Cs3KMoWO8 (space group P3m1) / r2SCAN (remark: without LO-TO splitting) / ω_max(Γ): 945 cm⁻¹
In2Ga4PAs5 (space group Pmm2) / SevenNet-l3i5+D3(BJ) (machine-learned potential) (remark: without LO-TO splitting) / ω_max(Γ): 347 cm⁻¹
vacancy-ordered double perovskite Cs2PbCl6 / r2SCAN (remark: without LO-TO splitting) / ω_max(Γ): 268 cm⁻¹
SrCa2LaNi (space group P4/mmm), -0.75% biaxial strain in the (100) plane / SevenNet-l3i5 (machine-learned potential) (remark: without LO-TO splitting) / ω_max(Γ): 189 cm⁻¹
Ca2SrWO6 (space group C2/m) / Hartree-Fock (remark: without LO-TO splitting) / ω_max(Γ): 899 cm⁻¹
Ta-W compound Ta4W (space group R-3m), uniaxial [11-20] strain of -4.5%, laterally clamped / r2SCAN (remark: without LO-TO splitting) / ω_max(Γ): 192 cm⁻¹
RbHS (space group P21/m) / PBEsol (remark: without LO-TO splitting) / ω_max(Γ): 2563 cm⁻¹
lithium tantalum bismuth oxide (Li2TaBiO6) (space group R3) / PBEsol (remark: without LO-TO splitting) / ω_max(Γ): 770 cm⁻¹
sphalerite (ZnS), -2% isotropic strain within the (111) plane / PBEsol (remark: without LO-TO splitting) / ω_max(Γ): 293 cm⁻¹ [measured: unstrained ZnS (F-43m): highest zone-centre phonon 277.5 cm⁻¹ (16 K, Raman scattering)]
aluminum arsenide (AlAs), sheared by +4.5% between the [001] and [110] axes / r2SCAN (remark: without LO-TO splitting) / ω_max(Γ): 363 cm⁻¹ [measured: unstrained AlAs (zinc blende, F-43m): highest zone-centre phonon 363 cm⁻¹ (Raman)]
zinc aluminum sulfide (ZnAl2S4) (space group R-3m) / rVV10 (remark: without LO-TO splitting) / ω_max(Γ): 561 cm⁻¹
hafnium antimonide (HfSb2) (space group I4/mcm) / r2SCAN (remark: without LO-TO splitting) / ω_max(Γ): 196 cm⁻¹
Ag-Zn-In-Ga compound Ag4Zn2InGa (space group Cmmm), +1.5% uniaxial deformation along [001] / r2SCAN (remark: without LO-TO splitting) / ω_max(Γ): 170 cm⁻¹
SrCO3 (space group R3m) / PBEsol+D3(BJ) (remark: without LO-TO splitting) / ω_max(Γ): 1439 cm⁻¹ [measured: SrCO3 (Pnma): highest zone-centre phonon 1546 cm⁻¹ (298 K, Raman spectroscopy)]
RbAgTl2BrCl3 (space group Pm), constrained to the RbKTl2BrCl3 lattice / r2SCAN (remark: without LO-TO splitting) / ω_max(Γ): 206 cm⁻¹
GeSe (space group P3m1) / r²SCAN+rVV10 (remark: doubtful: it relaxed to a cell whose proportions differ from the given one's by over 8%; without LO-TO splitting) / ω_max(Γ): 267 cm⁻¹ [measured: GeSe (gamma, hexagonal layered, P63mc): highest zone-centre phonon 269 cm⁻¹ (Raman spectroscopy)]